## YAc2O3I3 in P21/m, no spin
r2SCAN+rVV10 results
volume: 26 A^3/atom

## HfZr2Ir3Sb3 in Imm2
DFT (r2SCAN) results
volume: 21 A^3/atom

## cubic Bi1 Cs1 Pt1 in P213
DFT (r2SCAN) results
volume: 35 A^3/atom

## monoclinic Br5 C1 La3 in C2/c
r2SCAN+rVV10 results
volume: 30 A^3/atom

## monoclinic B1 F5 V1 in C2/c
r2SCAN+U results
volume: 13 A^3/atom

## monoclinic K2 Se3 Th1 in C2/m
DFT (r2SCAN) results
volume: 32 A^3/atom

## trigonal C1 F2 Gd2 in P-3m1
r2SCAN+rVV10 results
volume: 15 A^3/atom

## trigonal Cd2 Y1 in P-3m1
DFT (r2SCAN) results
volume: 24 A^3/atom

## rhombohedral Ac2 Mg1 O6 Ti1 in R-3
DFT (r2SCAN) results
volume: 13 A^3/atom

## LuRh2In in Fm-3m
DFT (r2SCAN) results
volume: 17 A^3/atom

## tetragonal Ca1 O4 S1 in P4/nbm
DFT (PBE) results
volume: 12 A^3/atom
experimental value: Ca1 O4 S1 (Cmcm): volume = 12.63 Å³/atom (diffraction)

## RbNbF6 in Fm-3m
hybrid DFT (HSE06) results
volume: 27 A^3/atom

## tetragonal Ba1 Br4 Cs2 in I-42d
DFT (r2SCAN) results
volume: 40 A^3/atom

## tetragonal As1 Mn2 Ni2 Sb1 in P-4m2
DFT (r2SCAN) results
volume: 16 A^3/atom

## monoclinic Bi6 Cd3 Cl8 Te2 in C2/m, without spin polarization
r2SCAN+rVV10 results
volume: 30 A^3/atom

## PbAl2S4 in I422
r2SCAN+rVV10 results
volume: 23 A^3/atom

## trigonal Cu3 O6 Pd1 Rb1 in P-3m1
DFT (r2SCAN) results
volume: 18 A^3/atom

## tetragonal As3 Ba1 Na1 Zn3 in P4/nmm
DFT (r2SCAN) results
volume: 22 A^3/atom

## hexagonal Na1 Pt1 in P63/mmc
DFT (r2SCAN) results
volume: 19 A^3/atom

## AlB2-type TaB2 in P6/mmm
DFT (r2SCAN) results
volume: 9 A^3/atom
experimental value: volume = 8.93 Å³/atom (diffraction)

## rhombohedral Mn1 Ni1 Sb1 in R-3m
DFT (r2SCAN) results
volume: 17 A^3/atom
experimental value: Mn1 Ni1 Sb1 (F-43m): volume = 17.23 Å³/atom (diffraction)

## monoclinic N40 Se3 Si20 W10 in C2
r2SCAN+rVV10 results
volume: 12 A^3/atom

## LiNiRh2 in Imm2
DFT (r2SCAN) results
volume: 13 A^3/atom

## tetragonal Mg1 N2 Zr1 in I41/amd
DFT (r2SCAN) results
volume: 11 A^3/atom

## tetragonal Al2 Ga1 Os1 in P42/mnm, without spin polarization
DFT (PBE) results
volume: 18 A^3/atom

## rhombohedral Al1 F9 H3 Y1 in R3
DFT (r2SCAN) results
volume: 12 A^3/atom

## rhombohedral Cd1 Hg1 Te2 in R32
r2SCAN+rVV10 results
volume: 43 A^3/atom

## tetragonal Ca1 Ni1 Si1 in P4/nmm
DFT (r2SCAN) results
volume: 18 A^3/atom

## Li7Zn6Pb3 in P-43m
DFT (r2SCAN) results
volume: 17 A^3/atom

## monoclinic TcOCl2·2H2O in C2/m
r2SCAN+rVV10 results
volume: 12 A^3/atom

## orthorhombic Ca2 Pt3 Si5 in Ibam
DFT (r2SCAN) results
volume: 17 A^3/atom

## rhombohedral As3 H1 Mg5 in R3m
r2SCAN+rVV10 results
volume: 26 A^3/atom